## AlAs4Ga2In3P2 (C222)
GGA-PBE results
ΔE_f: -0.30 eV atom⁻¹

## Bi2Te3 (bismuth telluride) (R-3m), 2D sheet, 3L
PBE+D3(BJ) results
m_h* (harmonic average over directions): 0.309 m0

## Al3NP2 (P3m1), (11-20) surface, 7.2 Å film
PBE+D2 results
remark: doubtful: it includes the strain energy of another functional's geometry
surface energy per unit area: 0.74 J/m2

## Ge2Sb2Se5 (P-3m1), 2D sheet, 1-layer slab
rev-vdW-DF2 results
electron affinity: 4.88 eV

## BiSbTe3, Si incorporated on the Sb sublattice (Si(Sb)) in a sheet, doped with 14.3% silicon, biaxially strained in-plane by +0.8%
GGA-PBEsol results
IP: 4.94 eV

## cesium tin(IV) iodide double perovskite(111), 13.9 Å slab
PBE0@PBE results
calculated lowest direct bandgap: 1.935 eV

## Sr2Sc2CAs2 (P-6m2)
r2SCAN meta-GGA results
electronic density of states near the Fermi level (within about 0.4 eV): 0.353 states/eV per atom

## BiLa2O2 (I4/mmm), Pb incorporated on the Bi sublattice (Pb(Bi)), 1 out of 5
GGA-PBEsol results
electronic density of states near the Fermi level (within about 0.4 eV): 0.210 states/eV per atom

## CuP2 (P21/c), neutral P-on-Cu antisite, 24-atom cell, P-rich
PET-OMat-S (machine-learned potential) results
formation energy E_f: 1.96 eV

## GaAl2As3 (P3m1), neutral Al vacancy (site 1 of 2), 24-atom cell
r2SCAN meta-GGA results
mean radial shift ⟨Δr⟩ of the defect's first neighbours (negative if inward): -0.085 angstrom
greatest distance moved by any host atom: 0.124 angstrom

## MgO8SiSnZn3 (R3m)
r²SCAN+D3(BJ)-ATM results
maximum zone-centre vibrational frequency of the computational cell: 790.7 cm^-1
alloy formation enthalpy from the F-43m parent compounds Mg4SnSiO8 and Zn4SnSiO8: -2.202 meV per atom

## SrTaNb2C6 (Cm)
rSCAN results
electronic density of states near the Fermi level (within about 0.4 eV): 0.346 states/eV per atom

## MgGeN2 (magnesium germanium nitride) (P3m1), (11-20) face, 9.7 Å slab
PBE+D3 results
calculated energy gap: 0.70 eV
observed: MgGeN2 (Pna21): band gap 4.28 eV (film, optical transmittance)

## ordered Hf0.75Zr0.25Al3 (Amm2)
r2SCAN meta-GGA results
average nearest-neighbor distance around Hf (CN = 12): 2.883 angstrom

## CoCuGa3 (P3m1), (11-20) surface, 4.1 Å film
GGA-PBEsol results
electronic density of states near the Fermi level (within about 0.2 eV): 0.663 states/eV per atom

## ordered GeS0.5Te0.5 (Cm)
PET-OMat-S (machine-learned potential) results
average volume per atom: 25.0 Å3/atom

## AsLiN4NaP (I-4), neutral O interstitial (O(i)), 32-atom cell, μ_i = μ_i(pure element)
GGA-PBEsol results
formation energy E_f: 0.72 eV

## K2NiO2 (I4/mmm), neutral Cu interstitial (Cu(i)), -1% biaxial strain in the (001) plane, 25-atom supercell
GGA-PBEsol results
calculated maximum gap around the Fermi energy: 0.289 eV
calculated occupied-unoccupied gap: 0.049 eV

## YSc4N5 (C2/m), (100) surface, 14.1 Å film
revPBE results
IP: 3.30 eV

## CGe2Sn (R3m), Ga incorporated on the Ge sublattice (Ga(Ge)) (next to 3 Ge and 1 Sn), 1 out of 14
GGA-PBEsol results
unit-cell parameter a: 3.749 angstrom
c-axis length: 18.89 angstrom
average bond length at the dopant site (4 nearest neighbors): 2.415 angstrom
relative change in mean atomic volume: -0.306 %

## AlF5Fe(100) (Immm), 7.2 Å slab
RPBE results
remark: doubtful: it includes the strain energy of another functional's geometry
surface energy per unit area: 0.58 J/m2

## GaIn2SnTi12 (P-6m2)
GGA-PBEsol results
elastic modulus C33: 236.4 GPa
elastic modulus C44: 41.65 GPa
maximum zone-centre vibrational frequency of the computational cell: 276.2 cm^-1

## CaClF (Pmmn), Se incorporated on the Cl sublattice (Se(Cl)), biaxial ε_∥ = +1.2% on (100), 25% Se
GGA-PBE results
unit-cell parameter a: 3.949 angstrom
length of lattice vector b: 3.952 angstrom
c-axis length: 7.042 angstrom
average bond length at the dopant site (13 nearest neighbors): 3.226 angstrom
relative change in mean atomic volume: 1.846 %

## ordered MoS1.5Se0.5 (C2/m), 2D sheet, 3L
PET-OMat-S+D3(BJ) (machine-learned potential) results
cleavage energy: 0.53 J/m2